## ThPt2Si (Pnma)
r2SCAN results
volume per atom: 18.9 Å^3/atom

## SrLaMgRuO6 (R3)
r2SCAN results
total magnetic moment per atom: 0.00 μ_B/atom

## EuAl2H8 (I-4)
r2SCAN results
formation energy: -0.23 eV atom⁻¹

## LuYCl3 (C2/m)
HSEsol results
volume per atom: 24.7 Å^3/atom

## zinc-blende HgTe
r2SCAN results
volume per atom: 35.5 Å^3/atom
expt.: volume 34.01 Å³/atom (diffraction)

## Re2IrGa (Cmcm)
r2SCAN results
crystal density: 18.05 g/cm3
decomposition energy (negative if stable): 347 meV/atom
E_coh: 6.22 eV atom⁻¹
D(EF): 0.53 per eV per atom

## AgFe2F7 (Cmc2_1)
r²SCAN+U results
volume per atom: 14.1 Å^3/atom

## alpha-CsSb
PBE results
crystal density: 4.24 g/cm3
decomposition energy (negative if stable): -35 meV/atom
E_coh: 2.17 eV atom⁻¹
expt.: density 4.58 g/cm³ (X-ray)

## orthorhombic HgO
r²SCAN+D4 results
total magnetic moment per atom: 0.00 μ_B/atom

## FeIrAs4 (P2/m)
r2SCAN results
crystal density: 9.24 g/cm3
decomposition energy (negative if stable): 68 meV/atom
E_coh: 4.18 eV atom⁻¹
D(EF): 0.15 per eV per atom

## WHICl (P2_1/m)
r²SCAN+U+rVV10 results
maximum local magnetic moment: 1.04 Bohr magnetons
saturation magnetisation μ_0M_s: 0.00 T
energy of the lowest non-ferromagnetic order relative to the ferromagnetic state: -510 meV per magnetic atom

## Y3Ni7Be2 (R-3m)
PBEsol results
volume per atom: 13.3 Å^3/atom

## TlLaAg2Te4 (P4mm), no spin
r²SCAN+rVV10 results
modulus of rigidity (G): 14.4 GPa
modulus of elasticity in tension: 38.5 GPa

## Ba2ZrReO6 (Fm-3m)
PBE0 results
maximum local magnetic moment: 1.43 Bohr magnetons
saturation magnetisation μ_0M_s: 0.00 T
energy of the lowest non-ferromagnetic order relative to the ferromagnetic state: -78 meV per magnetic atom

## Mg2S5 (Pc)
r2SCAN results
crystal density: 2.54 g/cm3
E_coh: 3.36 eV atom⁻¹

## TlAgS (P4/nmm)
r2SCAN results
total magnetic moment per atom: 0.00 μ_B/atom